DFT results

Q: What does HSE give for Cu2GeS2Te (space group Imm2) (-1% uniaxial strain along [010])?
A: The computed minimum vertical band gap is 1.315 eV, the elastic strain energy is 0.636 meV/atom and the axial stress under uniaxial loading (tensile positive) is -0.967 GPa.

Q: What does GW (G₀W₀@HSE06) give for magnesium peroxide (space group Pa-3) (-1% biaxial strain in the (001) plane)?
A: The computed minimum vertical band gap is 8.601 eV.
Measurements on MgO2 (Pa-3) find an optical gap of 4.41 eV (nanostructure, UV-Vis absorption).

Task: estimate the PBE0 result for alpha-cristobalite germanium oxide (space group P41212) (+3% biaxial strain in the (110) plane, other dimensions held).
Answer: computed minimum vertical band gap 6.186 eV
Experimentally, unstrained GeO2 (rutile, P42/mnm) has a band gap of 4.68 eV.

Task: estimate the HSE result for BiNa7O6 (space group R3).
Answer: computed minimum vertical band gap 2.880 eV

Q: What does HSE give for GaRbGeBrCl5 (space group P1)?
A: The computed minimum vertical band gap is 4.057 eV.

Q: What does DD-PBE0 give for CuLi4NBrCl (space group Imm2)?
A: The computed minimum vertical band gap is 3.238 eV.

Task: estimate the HISS result for InCaGeH (space group P3m1).
Answer: computed minimum vertical band gap 1.886 eV, hole effective mass (harmonic mean over directions) 0.320 m_0, G_H 32.72 GPa, VRH Young's modulus 79.61 GPa, elastic constant C11 124.9 GPa and elastic constant C12 41.00 GPa

Q: What does r²SCAN+rVV10 give for BaSeSO6 (space group R3) (+0.8% biaxial strain in the (0001) plane)?
A: The computed minimum vertical band gap is 4.489 eV.

Q: What does HSE give for SrBa2PbTeSe3 (space group Pm)?
A: The computed minimum vertical band gap is 2.885 eV.

Q: What does r²SCAN give for HfZnCu2S4 (space group I-42m) (+0.8% biaxial strain in the (001) plane)?
A: The computed minimum vertical band gap is 1.448 eV.

Q: What does HSE give for Sn3GeS6Se2 (space group P3m1)?
A: The computed minimum vertical band gap is 1.415 eV.

Task: estimate the RS-DDH+SOC result for SnBr2 (space group C2/m).
Answer: computed minimum vertical band gap 2.897 eV
In the lab, SnBr2 (Pnma) shows a band gap of 3.4 eV (powder, 300 K, diffuse reflectance).